Hf2InC MAX phase
functional: BLYP
formation energy: -0.6 eV per atom

eta-AuSn4 (Ccce)
functional: BLYP
formation energy: 0.1 eV per atom
lab value: AuSn4 (η, PtSn4 type, Aea2): formation enthalpy -39.5 kJ/mol

cryolite (Na3AlF6)
functional: BEEF-vdW, with its ensemble's spread
formation energy: -3.3 eV per atom
lab value: formation enthalpy -3297 kJ/mol, or -3.417 eV/atom (cryolite, monoclinic, 298 K)

YB4 (P4/mbm)
functional: revPBE
formation energy: -0.6 eV per atom
lab value: formation enthalpy -261.7 kJ/mol, or -0.5425 eV/atom (UB4 type, 298 K, reaction calorimetry with Pt)

farringtonite Mg3(PO4)2
functional: BLYP
formation energy: -2.7 eV per atom
lab value: formation enthalpy -3780 kJ/mol (powder, 298 K, tabulated thermochemical value)

Na2O (Fm-3m)
functional: LAK
formation energy: -1.4 eV per atom
lab value: formation enthalpy -99 kcal/mol (298 K)

1T-PtS2 (P-3m1)
functional: HSE06+D3
formation energy: -0.4 eV per atom
lab value: formation enthalpy -108.8 kJ/mol, or -0.3759 eV/atom

K2Hg(CN)4 (Fd-3m)
functional: B3LYP
formation energy: -0.1 eV per atom
lab value: formation enthalpy -32.2 kJ/mol

cubic SrF2 (Fm-3m)
functional: GGA-PBEsol
formation energy: -4.0 eV per atom
lab value: formation enthalpy -1216.3 kJ/mol, or -4.202 eV/atom (298 K)

TlAgTe2 (I-4m2)
functional: revPBE+D3
formation energy: 0.0 eV per atom
lab value: formation enthalpy -62.1 kJ/mol (298 K, EMF)

defect stannite HgIn2Te4
functional: B3LYP
formation energy: -0.4 eV per atom

cubic TaC
functional: optB86b-vdW
formation energy: -0.7 eV per atom
lab value: formation enthalpy -142.7 kJ/mol (298.15 K)